Formula & Symmetry & System & Functional & Remark & Result & experiment \\
\hline
Mn & I4/mmm & at 6 GPa & PET-OMat-S (machine-learned potential) & - & volume 11 Å³ per atom & Mn (I-43m) at ambient pressure: volume = 12.21 Å³/atom (298 K, diffraction) \\
SrAl4 & I4/mmm & (100) plane strained biaxially by +0.8% & r2SCAN & without LO-TO splitting & highest zone-center phonon frequency 360 cm⁻¹ & - \\
SnSiO4 & Cmmm & - & HSE06 & - & calculated band gap 3.7 eV & - \\
Ta2Nb3N5 & R-3m & - & r2SCAN & - & formation energy -1.1 eV per atom & - \\